{"compound": "SnSi3", "space_group": "P-4m2", "system": "+2% biaxial strain in the (110) plane, other dimensions held", "method": "GW (G₀W₀@PBE)", "calculated band gap Eg [eV]": 0.53}
{"compound": "M'-YTaO4", "space_group": "P2/c", "system": "started as P2/c", "method": "HSE06", "calculated band gap Eg [eV]": 5.60, "experimental value": "band gap 5.1 eV (powder, absorption edge and luminescence excitation)"}
{"compound": "IrCoGe", "space_group": "P63/mmc", "system": "at 12 GPa", "method": "revPBE", "calculated band gap Eg [eV]": 0.00}
{"compound": "rock-salt KCl", "space_group": "Fm-3m", "method": "PBE", "calculated band gap Eg [eV]": 5.20, "experimental value": "band gap 8.5 eV (rock-salt, approximate)"}
{"compound": "ordered Ga0.75Al0.25As", "space_group": "Amm2", "system": "-4.5% uniaxial strain along [001], other dimensions held", "method": "PBE+D3(BJ)", "calculated band gap Eg [eV]": 0.54, "experimental value": "Ga0.75Al0.25As (alloy, F-43m): band gap 1.81 eV (film, 300 K, direct, reflectivity)"}
{"compound": "ordered Ga0.75Al0.25N", "space_group": "P3m1", "system": "+2% biaxial strain in the (0001) plane", "method": "HSE06@PBE", "calculated band gap Eg [eV]": 3.39, "experimental value": "Ga0.75Al0.25N (alloy): optical gap 4.2 eV (film, nanostructure, 10 K, approximate absorption edge, waveguide layer in GaN quantum dot heterostructure, photoluminescence excitation)"}
{"compound": "BeCdNCl", "space_group": "P3m1", "system": "at 20 GPa", "method": "GLLB-SC", "calculated band gap Eg [eV]": 1.64}
{"compound": "lead metastannate (PbSnO3)", "space_group": "P4mm", "method": "r²SCAN", "remark": "doubtful", "calculated band gap Eg [eV]": 1.98, "experimental value": "PbSnO3 (Fd-3m): band gap 2.8 eV (powder, UV-vis diffuse reflectance)"}
{"compound": "ordered Sn0.25Ge0.75Se0.25Te0.75", "space_group": "Cm", "method": "PBE", "calculated band gap Eg [eV]": 0.28}
{"compound": "AuCdSn2", "space_group": "P-6m2", "system": "P-6m2 order with 75% unlike pairs", "method": "PBE", "calculated band gap Eg [eV]": 0.00}
{"compound": "Sr2Mn2ZnSn3", "space_group": "I4mm", "system": "on the lattice of Sr2Mn2ZnBi3", "method": "r²SCAN", "calculated band gap Eg [eV]": 0.00}
{"compound": "TiVGe4", "space_group": "F222", "system": "-0.8% biaxial strain in the (001) plane", "method": "LDA", "calculated band gap Eg [eV]": 0.00}
{"compound": "B2 PdTi", "method": "rSCAN", "calculated band gap Eg [eV]": 0.00}
{"compound": "Fe6CoPd", "space_group": "Amm2", "method": "PBE", "calculated band gap Eg [eV]": 0.00}
{"compound": "stannous selenide (SnSe)", "system": "isolated sheet, on the lattice of GeSe", "method": "HSE06", "calculated band gap Eg [eV]": 1.43}
{"compound": "Ba2InNbO6", "space_group": "P4/mmm", "system": "at 6 GPa", "method": "PBE", "remark": "doubtful: the gap is so narrow that the bands may be crossed or inverted", "calculated band gap Eg [eV]": 0.04}
{"compound": "zinc telluride (ZnTe)", "system": "+1% biaxial strain in the (001) plane", "method": "LDA (VWN)", "calculated band gap Eg [eV]": 1.01, "experimental value": "unstrained ZnTe (cubic, F-43m): band gap 2.2 eV (298 K)"}
{"compound": "AgScTe2", "space_group": "P4/mmm", "system": "at 1 GPa", "method": "PBEsol", "calculated band gap Eg [eV]": 0.00}
{"compound": "Ta2Nb2C3Si", "space_group": "R3m", "system": "+1.5% uniaxial strain along [0001]", "method": "PBE", "calculated band gap Eg [eV]": 0.00}
{"compound": "ScAlN2", "space_group": "P4/mmm", "system": "+4.5% shear strain between [100] and [001]", "method": "LDA", "calculated band gap Eg [eV]": 0.42}
{"compound": "WC-type ZrS", "space_group": "P-6m2", "method": "PBE", "calculated band gap Eg [eV]": 0.00, "experimental value": "ZrS (NaCl type, Fm-3m): band gap 0 eV (a metal, no gap)"}
{"compound": "W2Re", "space_group": "Fmmm", "method": "PBEsol", "calculated band gap Eg [eV]": 0.00}
{"compound": "ordered Si0.5Ge0.5", "space_group": "C2/c", "system": "at 2 GPa", "method": "HSE06@PBE", "calculated band gap Eg [eV]": 1.03, "experimental value": "Si0.5Ge0.5 (alloy, amorphous): optical gap 1.45 eV (film, hydrogenated a-Si,Ge:H, about 50 at.% Ge, glow discharge, Tauc plot)"}
{"compound": "zinc zirconate (ZnZrO3)", "space_group": "R3c", "method": "HSE06@PBE", "calculated band gap Eg [eV]": 5.59}